With LDA (VWN), we obtain for TiNi2 in Fd-3m a calculated bandgap of 0.00 eV.
With LDA, we obtain for monoclinic MgCdHgTe₃ in Cm, no. 8 a calculated bandgap of 0.64 eV.
With PBEsol, we obtain for cubic Rb₃InH₆ in Fm3̄m, no. 225 a calculated bandgap of 1.63 eV.
Calculations on pyrochlore In₂Si₂O₇ with DD-RSH-CAM yield a calculated bandgap of 5.22 eV.
Calculations on orthorhombic Ta₃VNb₂Ru₂ in Fmmm, no. 69 with PBEsol yield a calculated bandgap of 0.00 eV.
With HSE06, we obtain for tetragonal NaGaO₂ in I4̄2d, no. 122 a calculated bandgap of 4.51 eV.
Calculations on triclinic Mg₆SO₃Se₂ in P1, no. 1 (ε_biax = +2% in the (100) plane) with DD-RSH-CAM yield a calculated bandgap of 3.43 eV.
With r2SCAN, we obtain for 3R-CuAlO₂ (ε_biax = -2% in the (112̄0) plane) a calculated bandgap of 2.47 eV.
With HSE06, we obtain for monoclinic MgZn₂AsClI₂ in Pm, no. 6 a calculated bandgap of 2.62 eV.
With MS-B86bl, we obtain for monoclinic Pt₃S₄Se₂ in C2/m, no. 12 a calculated bandgap of 0.48 eV.
With HSE06+D3(BJ), we obtain for monoclinic NbVS₅ in P2₁/m, no. 11 a calculated bandgap of 0.64 eV.
With DD-r2SCANH, we obtain for ZnO2 in Pa-3 (-1.5% biaxial strain in the (001) plane) a calculated bandgap of 5.76 eV. Experimentally, ZnO2 (Pa-3) has a band gap of 4.6 eV (nanostructure, optical absorption).
With HSE06, we obtain for rhombohedral SnB₂TiS₆ in R3̄, no. 148 (ε_biax = -0.5% in the (0001) plane) a calculated bandgap of 1.02 eV.
With HSE06, we obtain for orthorhombic BaSrMn₂Sn₂Sb₂ in Amm2, no. 38 a calculated bandgap of 0.00 eV.
With HSE06, we obtain for orthorhombic Ga₂AlN₂P in Imm2, no. 44 a calculated bandgap of 1.03 eV.
Calculations on Ti3ReCo2 in P4/mmm with PBEsol+SOC yield a calculated bandgap of 0.00 eV.
Calculations on SnGe3O8 in Immm with HSE06 yield a calculated bandgap of 3.37 eV.
Calculations on HfZrTi2N4 in Pmm2 with LDA yield a calculated bandgap of 0.00 eV.
Calculations on orthorhombic La₂Ni₂AsSb in Amm2, no. 38 with vdW-DF2 yield a calculated bandgap of 0.00 eV.
Calculations on cubic MoO₂ in Fm3̄m, no. 225 with HISS yield a calculated bandgap of 3.66 eV.
With HSE06, we obtain for orthorhombic Y₂Sc in Cmcm, no. 63 a calculated bandgap of 0.00 eV.
Calculations on rhombohedral Al₄P₃As in R3m, no. 160 with RS-DDH yield a calculated bandgap of 2.11 eV.
With HISS, we obtain for trigonal CaMn₂P₂ in P3̄m1, no. 164 (uniaxially strained by +0.75% along [0001]) (remark: doubtful) a calculated bandgap of 0.54 eV.
With HSE06, we obtain for monoclinic Nb₄VCrC₂N₄ in Cm, no. 8 (ε_biax = -3% in the (100) plane) a calculated bandgap of 0.00 eV.